First-principles data

Crystal  Space group  Case  Theory  K<sub>0</sub> [GPa]  measured
ST12 C  -  -  PET-OMat-S (machine-learned potential)  401  C (diamond, Fd-3m): bulk modulus = 440 GPa
rhombohedral TiMo<sub>2</sub>B<sub>6</sub>  R-3m  -  SevenNet-l3i5 (machine-learned potential)  288  -
monoclinic Ti<sub>8</sub>Si<sub>5</sub>Ge<sub>3</sub>  P2/m  -  PET-MAD-S 1.6 (machine-learned potential)  124  -
cubic KLaTi<sub>2</sub>O<sub>6</sub>  Fm-3m  -  DFT (PBEsol)  193  -
tetragonal PbGeC<sub>2</sub>  P-4m2  -  DFT (LDA)  132  -
cubic YS  Fm-3m  fixed ScS cell  DFT (PBE)  186  YS (Fm-3m): bulk modulus = 93 GPa (powder, high-pressure energy-dispersive XRD)
rhombohedral LaGaB<sub>2</sub>O<sub>6</sub>  R3  -  DFT (PBE)  101  -
α-HgI<sub>2</sub>  -  -  r2SCAN+D3(BJ)  14  bulk modulus = 14.83 GPa (tetragonal, 293 K, isothermal, Hill average of single-crystal elastic constants, ultrasonic pulse)